Calculated properties

crystal	symmetry	system	functional	remark	result	measured
arsenopyrite-type RuSbS	-	-	G0W0@r2SCAN	-	G0W0 onset of fast impact ionisation for electrons 3.26 eV; calculated G₀W₀ QP energy gap taken as input to the ionization rates 1.35 eV; G0W0 onset of fast hole-initiated impact ionisation 2.9 eV; one-shot GW lifetime of electrons 15 eV above the bottom of the conduction band 0.59 fs	-
MnFeP2	Pmc21	-	DFT-r2SCAN	-	magnetic moment per atom 0.00 μB/atom	-
Pb2MgO3	Pnma	-	DFT-r2SCAN	-	formation energy -1.74 eV per atom	-
Sc3Ir3Ge2B	P-62m	-	anisotropic Eliashberg theory in r2SCAN	-	Tc (anisotropic Eliashberg, r2SCAN) 1.5 K	-
CdTa2N3	P63/mcm	-	r2SCAN with spin-orbit coupling	-	electronic band gap (r2SCAN meta-GGA, SOC included) 0.00 eV	-
CsCuO2	Cmcm	-	r2SCAN+U	-	magnetic moment per atom 0.00 μB/atom	-
Sr5ZnTl4	P4/mmm	-	DFT-r2SCAN	-	ρ 6.69 g/cm³; E_hull (compound itself excluded from the hull) 17 meV atom⁻¹; E_coh 2.32 eV per atom; DOS at the Fermi level 0.55 per eV per atom	-
Rb2NdAs5O15	Cc	(11-1)-oriented surface	DFT-r2SCAN	-	surface energy per unit area 0.48 J m-2	-
V4AlGeC2	P-6m2	gap: HSE06, wavelength: 193, period: 100, width: 30, height: 150	Meep, on r2SCAN	-	wire-grid extinction ratio (ER) at λ = 193 nm 23.6 dB; 193 nm transmittance as a wire-grid polarizer 39 %	-
AgCd2GaO4	I-42m	-	DFT-r2SCAN	-	calculated Eg 0.00 eV	-
Fe3V(PO4)4	Pm	-	r2SCAN+U	-	volume 11.5 Å³ per atom	-
V3Ni	Pm-3n	(111) surface	DFT-r2SCAN	-	vacuum work function 3.95 eV	-
Fe7InN2	Fm-3m	-	DFT-r2SCAN	-	B0 194 GPa	-
LaHfPd6	P4/mmm	-	the Boltzmann equation for a metal (r2SCAN, scaled by Ziman's formula, with PBEsol's spin-orbit correction)	-	r2SCAN Ziman electron-phonon resistivity at 77 K, SOC-corrected where applicable 1.71 μΩ·cm	-
Sc3GaO6	R-3	-	DD-r2SCANH with spin-orbit coupling	-	calculated Eg 7.30 eV	-
BiFeO4	I41md	-	r2SCAN+U	without scattering by spins	lattice thermal conductivity along the a axis at 300 K from the Boltzmann transport equation with r2SCAN+U 10.45 W m⁻¹ K⁻¹; lattice thermal conductivity along the b axis at 300 K (BTE, r2SCAN+U) 10.45 W m⁻¹ K⁻¹; lattice thermal conductivity along the c axis at 300 K (BTE, r2SCAN+U) 12.80 W m⁻¹ K⁻¹; lattice thermal conductivity along the most conductive direction at 300 K (BTE, r2SCAN+U) 12.80 W m⁻¹ K⁻¹; κl,avg (300 K, isotopically pure, BTE, r²SCAN+U) 11.24 W m⁻¹ K⁻¹	-
Lu4Al2O9	P21/c	-	r2SCAN+rVV10	-	volume 12.8 Å³ per atom	-
B2 AuCd	Pm-3m	-	DFT-r2SCAN	-	volume 18.8 Å³ per atom	volume 18.30 Å³/atom (diffraction)
YRuGa2	Pnma	-	DFT-r2SCAN	-	volume 18.5 Å³ per atom	-
Mn5O8	C2/m	-	Boltzmann equation in r2SCAN+rVV10	-	r2SCAN BTE coherent share of κ_lat at 300 K 3.00 %; average phonon broadening relative to mode frequency at 300 K from the BTE with the r2SCAN functional 1.10 %	-
AgCuGa2Te2Se2	C2	(20-1)-oriented surface	r2SCAN+rVV10	-	surface energy per unit area 0.42 J m-2	-
LiNd2S3	Immm	(010)-oriented surface	DFT-r2SCAN	-	surface energy per unit area 0.57 J m-2	-
wolframite-type MnMoO4	P2/c	-	Meep, on r2SCAN+U with the gap of HSE06	-	wire-grid extinction ratio (ER) at λ = 365 nm 12.9 dB; 365 nm transmittance as a wire-grid polarizer 75 %	-
Zn5Se4S	R3m	-	DFT-r2SCAN	-	attenuation length at a wavelength of 30.4 nm from time-dependent DFT 55.0 nm; attenuation length at a wavelength of 58.4 nm from time-dependent DFT 19.9 nm; reflectivity at 30.4 nm (TDDFT) 0.19 %; reflectivity at 58.4 nm (TDDFT) 4.6 %	-